When nickel monoaluminide (NiAl) (P6₃/mmc) is calculated with GGA-PBEsol, the cell volume per atom is 14 Å^3/atom. Measurements on NiAl (Pm-3m) find a volume of 11.96 Å³/atom (diffraction).

We ran rVV10 on ordered NiTe₀.₂₅S₀.₇₅ (Pm) (uniaxially strained by +1.5% along [100]) and found that its cell volume per atom is 18 Å^3/atom.

When CdIn4As4S (R3m) is calculated with PET-OMAD-S (machine-learned potential), the cell volume per atom is 28 Å^3/atom.

When Sc₃NiCu₂ (Cmmm) ((001) biaxial strain, ε = -3%) is calculated with GGA-PBEsol, the cell volume per atom is 16 Å^3/atom.

We ran DFT-LDA on MoNi₂Ru (P4/mmm) and found that its cell volume per atom is 12 Å^3/atom.

When Lu₂ZnIn (P4/mmm) is calculated with r²SCAN+rVV10+SOC, the cell volume per atom is 22 Å^3/atom.

We ran GGA-PBEsol on wurtzite Si₀.₅Ge₀.₅ ((0001) biaxial strain, ε = +1.2%) and found that its cell volume per atom is 22 Å^3/atom.

We ran HSEsol on TiAlTa₂C₄ (P2/m) and found that its cell volume per atom is 10 Å^3/atom.

We ran r²SCAN on Ga3AlP3Sb (Amm2) and found that its cell volume per atom is 22 Å^3/atom.

We ran r²SCAN on LiPd₅As (P4/mmm) and found that its cell volume per atom is 15 Å^3/atom.

We ran HSE on MgPtPdSi (F-43m) and found that its cell volume per atom is 14 Å^3/atom.

When Cd₃Mg₃S₄Se₂ (P3m1) is calculated with HSE, the cell volume per atom is 25 Å^3/atom.

When CdI2-type hafnium disulphide (at p = 6 GPa) is calculated with rev-vdW-DF2, the cell volume per atom is 20 Å^3/atom.

We ran PET-MAD-S 1.6 (machine-learned potential) on Cs2CaMgBi2 (P-4m2) and found that its cell volume per atom is 42 Å^3/atom.

We ran HSE on ordered InP₀.₂₅As₀.₇₅ (C2/m) and found that its cell volume per atom is 22 Å^3/atom.

When Ta₃VPt₄ (I4/mmm) is calculated with GGA-PBEsol, the cell volume per atom is 15 Å^3/atom.

When TaIr₂ (Cmcm) is calculated with r²SCAN+SOC, the cell volume per atom is 15 Å^3/atom.

We ran SevenNet-0 (machine-learned potential) on CaCuTeF (P4/nmm) ((001) biaxial strain, ε = -0.75%) and found that its cell volume per atom is 19 Å^3/atom.

When Rh2Sb (Fm-3m) is calculated with SevenNet-l3i5 (machine-learned potential), the cell volume per atom is 18 Å^3/atom. Experimentally, Rh2Sb (Pnma) has a volume of 15.89 Å³/atom (diffraction).

When Sr₂TaNO₃ (Cmcm) is calculated with GGA-PBEsol, the cell volume per atom is 15 Å^3/atom.

When ScZrP₂ (R-3m) is calculated with PET-OMAD-S (machine-learned potential), the cell volume per atom is 18 Å^3/atom.

We ran GGA-PBEsol on Cs₅CuAs₂ (R-3m) and found that its cell volume per atom is 37 Å^3/atom.

We ran r²SCAN on HfTaNb (Imma) and found that its cell volume per atom is 20 Å^3/atom.

When Al₄BP₅ (R3m) is calculated with PET-OMAD-S (machine-learned potential), the cell volume per atom is 19 Å^3/atom.

When NaLiSrBr₄ (Cm) (at p = 1 GPa) is calculated with GGA-PBEsol, the cell volume per atom is 28 Å^3/atom.

When BaHfSb₂O₈ (C2/m) is calculated with r²SCAN, the cell volume per atom is 17 Å^3/atom.

When Sn4Zn2S3Se3 (P3m1) is calculated with r²SCAN+SOC, the cell volume per atom is 31 Å^3/atom.

We ran PET-OMAD-S (machine-learned potential) on Ag₇Pt (Fm-3m) and found that its cell volume per atom is 16 Å^3/atom.

When MoPt₂Al (P4/mmm) is calculated with AM05, the cell volume per atom is 14 Å^3/atom.

We ran r²SCAN on YZrCu₂Ga₂ (P-6m2) and found that its cell volume per atom is 18 Å^3/atom.

When Cd₂PCl₂ (C2/m) is calculated with WC, the cell volume per atom is 24 Å^3/atom. As measured, Cd2PCl2 (P21/c) has a volume of 23.90 Å³/atom (diffraction).

We ran MS-PBEl on BaBiSbO6 (P312) and found that its cell volume per atom is 17 Å^3/atom.